{"formula": "BaSrMgSbAs", "sg": "Cmc21", "xc": "r2SCAN+rVV10 shifted to the HSE06 gap", "long-wavelength limit of the optical refractive index n_∞": 2.87, "optical permittivity ε_opt": 8.22, "refractive index at a wavelength of 589 nm": 3.59, "long-wavelength birefringence": 0.047, "Δn at 589 nm": 0.230, "direct absorption edge (α = 1 μm⁻¹) [eV]": 1.97}
{"formula": "strontium praseodymium uranium phosphide Sr₃Pr₂UP₆", "sg": "C2/m", "xc": "r2SCAN+rVV10 shifted to the HSE06 gap", "long-wavelength limit of the optical refractive index n_∞": 3.37, "optical permittivity ε_opt": 11.4, "refractive index at a wavelength of 589 nm": 3.78, "long-wavelength birefringence": 0.255, "Δn at 589 nm": 1.451, "direct absorption edge (α = 1 μm⁻¹) [eV]": 1.27}
{"formula": "cesium plutonium sulfide Cs₂PuS₃", "sg": "P2₁/m", "xc": "r2SCAN+rVV10 shifted to the HSE06 gap", "long-wavelength limit of the optical refractive index n_∞": 2.28, "optical permittivity ε_opt": 5.21, "refractive index at a wavelength of 589 nm": 2.57, "long-wavelength birefringence": 0.271, "Δn at 589 nm": 0.540, "direct absorption edge (α = 1 μm⁻¹) [eV]": 1.65}
{"formula": "potassium bismuth tin selenide K₂Bi₂SnSe₆", "sg": "P3̄1m", "xc": "r2SCAN+rVV10 shifted to the HSE06 gap", "long-wavelength limit of the optical refractive index n_∞": 2.90, "optical permittivity ε_opt": 8.39, "refractive index at a wavelength of 589 nm": 3.42, "long-wavelength birefringence": 0.368, "Δn at 589 nm": 0.731, "direct absorption edge (α = 1 μm⁻¹) [eV]": 1.81}
{"formula": "TiGeO₄", "sg": "I4̄m2", "xc": "r2SCAN shifted to the HSE06 gap", "long-wavelength limit of the optical refractive index n_∞": 2.09, "optical permittivity ε_opt": 4.35, "refractive index at a wavelength of 589 nm": 2.14, "long-wavelength birefringence": 0.054, "Δn at 589 nm": 0.059, "Abbe value": 25}
{"formula": "Bi2MgSe4", "sg": "Fd-3m", "xc": "r2SCAN+rVV10 shifted to the HSE06 gap", "long-wavelength limit of the optical refractive index n_∞": 3.17, "optical permittivity ε_opt": 10.0, "refractive index at a wavelength of 589 nm": 3.75, "direct absorption edge (α = 1 μm⁻¹) [eV]": 2.40, "theoretical absorption onset relative to the band gap [eV]": 0.63, "direct absorption edge (α = 10 μm⁻¹) [eV]": 2.65}
{"formula": "KBr·H₂O", "sg": "Pmma", "xc": "r2SCAN+rVV10 shifted to the HSE06 gap", "long-wavelength limit of the optical refractive index n_∞": 1.53, "optical permittivity ε_opt": 2.34, "refractive index at a wavelength of 589 nm": 1.55, "long-wavelength birefringence": 0.045, "Δn at 589 nm": 0.046, "Abbe value": 43}
{"formula": "K2PbCl8", "sg": "C2/m", "xc": "r2SCAN+rVV10 shifted to the HSE06 gap", "long-wavelength limit of the optical refractive index n_∞": 1.77, "optical permittivity ε_opt": 3.12, "refractive index at a wavelength of 589 nm": 1.84, "long-wavelength birefringence": 0.254, "Δn at 589 nm": 0.322, "Abbe value": 10}
{"formula": "cesium rubidium osmium oxide Cs₃Rb₂OsO₆", "sg": "C2/m", "xc": "r2SCAN shifted to the HSE06 gap", "long-wavelength limit of the optical refractive index n_∞": 2.25, "optical permittivity ε_opt": 5.07, "refractive index at a wavelength of 589 nm": 1.86, "long-wavelength birefringence": 0.190, "Δn at 589 nm": 0.366, "direct absorption edge (α = 1 μm⁻¹) [eV]": 1.38}
{"formula": "Rb2GaAs2", "sg": "P21/c", "xc": "r2SCAN+rVV10 shifted to the HSE06 gap", "long-wavelength limit of the optical refractive index n_∞": 2.50, "optical permittivity ε_opt": 6.26, "refractive index at a wavelength of 589 nm": 3.08, "long-wavelength birefringence": 0.692, "Δn at 589 nm": 1.491, "direct absorption edge (α = 1 μm⁻¹) [eV]": 1.77}
{"formula": "lithium manganese chromium oxide LiMnCrO₄", "sg": "Imma", "xc": "r2SCAN+U shifted to the HSE06 gap", "long-wavelength limit of the optical refractive index n_∞": 2.21, "optical permittivity ε_opt": 4.91, "refractive index at a wavelength of 589 nm": 2.32, "long-wavelength birefringence": 0.083, "Δn at 589 nm": 0.107, "direct absorption edge (α = 1 μm⁻¹) [eV]": 3.13}
{"formula": "cesium copper niobium telluride CsCu₂NbTe₄", "sg": "Pna2₁", "xc": "r2SCAN+rVV10 shifted to the HSE06 gap", "long-wavelength limit of the optical refractive index n_∞": 2.83, "optical permittivity ε_opt": 8.03, "refractive index at a wavelength of 589 nm": 3.65, "long-wavelength birefringence": 0.114, "Δn at 589 nm": 0.196, "direct absorption edge (α = 1 μm⁻¹) [eV]": 1.90}
{"formula": "cesium praseodymium zinc telluride CsPrZnTe₃", "sg": "Cmcm", "xc": "r2SCAN+rVV10 shifted to the HSE06 gap", "long-wavelength limit of the optical refractive index n_∞": 2.54, "optical permittivity ε_opt": 6.46, "refractive index at a wavelength of 589 nm": 2.89, "long-wavelength birefringence": 0.175, "Δn at 589 nm": 0.416, "direct absorption edge (α = 1 μm⁻¹) [eV]": 2.18}
{"formula": "Pb4SnSe5", "sg": "R-3m", "xc": "r2SCAN+rVV10 shifted to the HSE06 gap", "long-wavelength limit of the optical refractive index n_∞": 4.42, "optical permittivity ε_opt": 19.5, "refractive index at a wavelength of 589 nm": 5.52, "long-wavelength birefringence": 0.001, "Δn at 589 nm": 0.025, "direct absorption edge (α = 1 μm⁻¹) [eV]": 0.64, "observed": "Pb0.8Sn0.2Se (alloy, Fm-3m): electronic permittivity 24.3 (film, 300 K, infrared reflectance)"}
{"formula": "Zn3MnS4", "sg": "P3m1", "xc": "r2SCAN shifted to the HSE06 gap", "long-wavelength limit of the optical refractive index n_∞": 2.29, "optical permittivity ε_opt": 5.24, "refractive index at a wavelength of 589 nm": 2.39, "long-wavelength birefringence": 0.014, "Δn at 589 nm": 0.023, "Abbe value": 17}
{"formula": "AgPtTeO₆", "sg": "C2/c", "xc": "r2SCAN shifted to the HSE06 gap", "long-wavelength limit of the optical refractive index n_∞": 3.07, "optical permittivity ε_opt": 9.41, "refractive index at a wavelength of 589 nm": 1.69, "long-wavelength birefringence": 0.701, "Δn at 589 nm": 0.898, "direct absorption edge (α = 1 μm⁻¹) [eV]": 1.36}